When CeMnCuGe2 (I-4m2) is calculated with GGA-PBEsol, the largest local spin magnetic moment μ_spin is 2.989 μ_B.

We ran optPBE-vdW on SrCrO2 (P4/mmm) (-1% biaxial strain in the (100) plane) and found that its largest local spin magnetic moment μ_spin is 3.030 μ_B, its energy relative to the unstrained structure is 2.246 meV per atom and its mean biaxial stress (tension positive) is -2.444 GPa.

When LiLu2RuO6 (C2/m) is calculated with HSE, the largest local spin magnetic moment μ_spin is 2.170 μ_B.

When MnMoIr6 (P-6m2) (spins up-up-down) is calculated with rev-vdW-DF2, the largest local spin magnetic moment μ_spin is 2.615 μ_B and the energy relative to the solution from a ferromagnetic initial guess is 66.69 meV per Mn atom.

We ran PBE0 on copper metasilicate (CuSiO3) (Pmma) (-0.8% biaxial strain in the (001) plane) (remark: not the ground state) and found that its largest local spin magnetic moment μ_spin is 0.752 μ_B.

When Fe2P2O7 (C2/m) (-0.5% uniaxial strain along [010]) is calculated with r²SCAN, the largest local spin magnetic moment μ_spin is 3.691 μ_B.

We ran BEEF-vdW on Mg2MoO4 (C2/c) and found that its largest local spin magnetic moment μ_spin is 1.608 μ_B.

When wolframite-type manganese molybdate (P2/c) is calculated with HSE, the largest local spin magnetic moment μ_spin is 4.509 μ_B.

We ran TASK on wolframite-type NiMoO4 (P2/c) (+1.6% uniaxial strain along [010]) and found that its largest local spin magnetic moment μ_spin is 1.724 μ_B. Measurements on unstrained NiMoO4 (C2/m) find an ordered moment of 1.45 μB (for Ni, 1.5 K, neutron powder diffraction).

When Ag2CuF4 (Cmce) (-0.5% biaxial strain in the (001) plane) is calculated with PBEsol+U+D3(BJ), the largest local spin magnetic moment μ_spin is 0.723 μ_B.

We ran HSEsol on BiFe2AlO6 (P4/mmm) and found that its largest local spin magnetic moment μ_spin is 4.039 μ_B.

When manganese tellurite (MnTeO3) (P21/c) is calculated with GGA-PBEsol (remark: not the ground state), the largest local spin magnetic moment μ_spin is 4.346 μ_B.

We ran MS-B86bl on cubic perovskite strontium ferrate(IV) (spins up-up-down) and found that its largest local spin magnetic moment μ_spin is 3.074 μ_B and its energy difference E − E(ferromagnetic start) is 142.8 meV per Fe atom. In experiments on SrFeO3 (cubic perovskite, Pm-3m), the ordered moment is 2.7 μB (for Fe, spiral order, near-stoichiometric oxygen).

When FeGe2F6 (P-1) is calculated with vdW-DF-C09, the largest local spin magnetic moment μ_spin is 3.647 μ_B.

When CoCuO4 (I41md) is calculated with HSE03, the largest local spin magnetic moment μ_spin is 0.829 μ_B.

When Ga2CrTeO8 (Cmmm) is calculated with PBEsol+U, the largest local spin magnetic moment μ_spin is 2.057 μ_B.

When NiNa2CuO4 (P2/m) is calculated with HSE, the largest local spin magnetic moment μ_spin is 0.975 μ_B.

We ran LC-ωPBE on O (R-3m) (at 1.5 GPa) and found that its largest local spin magnetic moment μ_spin is 0.823 μ_B and its median energy of optical transitions is 24.02 eV.

We ran r²SCAN on elpasolite Cs2KVF6 (remark: doubtful: two programs disagree under PBEsol) and found that its largest local spin magnetic moment μ_spin is 1.877 μ_B.

When BaVAs2O8 (C2/m) (+1% biaxial strain in the (001) plane) is calculated with r²SCAN, the largest local spin magnetic moment μ_spin is 0.992 μ_B, the energy relative to the unstrained structure is 1.120 meV per atom and the mean biaxial stress (tension positive) is 1.533 GPa.

When PbFeC2O6 (R-3m) is calculated with optB88-vdW, the largest local spin magnetic moment μ_spin is 3.546 μ_B.

We ran HSE on CoNi5O8 (F-43m) (+2% biaxial strain in the (111) plane, other dimensions held) (remark: doubtful) and found that its largest local spin magnetic moment μ_spin is 2.936 μ_B.

We ran PBEsol+U on GdCuOSe (P4/nmm) and found that its largest local spin magnetic moment μ_spin is 6.852 μ_B.

We ran HSE on Pb2RuBiO6 (Fm-3m) and found that its largest local spin magnetic moment μ_spin is 2.184 μ_B.

We ran GGA-PBEsol on La2CoO4 (Cmce) (spins alternating (001) planes) and found that its largest local spin magnetic moment μ_spin is 0.964 μ_B and its total energy with respect to the ferromagnetically initialised solution is 100.8 meV per Co atom. Measurements on La2CoO4 (Cmce) find an ordered moment of 2.9 μB (for Co).

When Sc2MnZrO6 (R3) (on the lattice of Sc2MnTiO6) is calculated with GGA-PBEsol, the largest local spin magnetic moment μ_spin is 4.241 μ_B.

We ran HSE on Cs2MnI6 (Fm-3m) and found that its largest local spin magnetic moment μ_spin is 4.044 μ_B.

When MnCo2B4 (Immm) (spins up-down-up-down) is calculated with HSE, the largest local spin magnetic moment μ_spin is 2.828 μ_B.

We ran GGA-PBEsol on CuV2O6 (P-1) and found that its largest local spin magnetic moment μ_spin is 0.543 μ_B. In experiments on CuV2O6 (P-1), the ordered moment is 0.72 μB (for Cu, assuming one of two possible magnetic structures, extrapolated to 0 K, by neutron diffraction, on a powder).

When copper iron sulfide (CuFeS2) (I-4) (+1.5% uniaxial strain along [001]) is calculated with GGA-PBEsol (remark: doubtful: the cell may not be fully relaxed), the largest local spin magnetic moment μ_spin is 2.783 μ_B. Experimentally, CuFeS2 (I-42d) has an ordered moment of 3.57 μB (for Fe, at 4.2 K, by neutron diffraction, on a powdered natural specimen).

We ran r2SCANh on Na2MnSiSe4 (P-4) and found that its largest local spin magnetic moment μ_spin is 4.435 μ_B.

When Ca2CuAgMnO2S2 (I-4m2) is calculated with GGA-PBEsol (remark: doubtful), the largest local spin magnetic moment μ_spin is 3.523 μ_B.